With mBJ, we obtain for Zn4SSe3 [Cm] a theoretical minimum direct energy gap of 2.808 eV.

Calculations on Sc₃In₂Ga₃ [No. 187] with PW91 yield a cell volume per atom of 22 Å³ per atom.

Calculations on Al₃P₂As [No. 44] with GFN1-xTB (tight binding) (remark: without LO-TO splitting) yield a maximum zone-center phonon frequency (no LO-TO splitting) of 402 cm^-1.

With HSE06@PBE, we obtain for HfCO4 [Cc] a theoretical energy gap of 6.3 eV.

Calculations on Co₃PtGeSi₃ [No. 146] (+1.2% biaxial strain in the (0001) plane) with PBE yield an electronic DOS in a window of about ±0.2 eV centered on the Fermi energy of 0.467 states/eV per atom, an E_strained − E_unstrained of 3.186 meV/atom and an avg. in-plane stress (+ = tension) of 3.448 GPa.

With PBE+D3(BJ), we obtain for SbB₂As₃ [No. 187] (+1% biaxial strain in the (0001) plane) a cell volume per atom of 21 Å³ per atom.

Calculations on α-PbO2-type TiO₂ (+1.6% uniaxial strain along [001]) with GFN1-xTB (tight binding) yield an E_strained − E_unstrained of 1.628 meV/atom and a σ_uniaxial (tensile > 0) of 3.513 GPa.

Calculations on ScHf₂Zr [No. 25] (on the lattice of LuHf2Zr) with PBEsol yield a theoretical energy gap of 0.0 eV.

Calculations on CdAgPO₄ [No. 63] (-0.5% biaxial strain in the (001) plane) with PBE yield an E_strained − E_unstrained of 0.304 meV/atom and an avg. in-plane stress (+ = tension) of -0.758 GPa.

With MS2, we obtain for ZrCu₂Al [No. 225] (on the lattice of ZrCu2Cd) an electronic DOS in a window of about ±0.2 eV centered on the Fermi energy of 0.324 states/eV per atom and a mean magnitude of the group velocity on the Fermi surface of 7.099 10⁵ m/s.

With r²SCAN, we obtain for a sheet of SnBiSbTe4 (remark: doubtful) an ionisation energy of 4.9 eV.

In experiments on unstrained ScS (Fm-3m), the volume is 17.23 Å³/atom (diffraction). With WC, we obtain for rock-salt ScS [No. 225] (+1% biaxial strain in the (001) plane) a cell volume per atom of 18 Å³ per atom.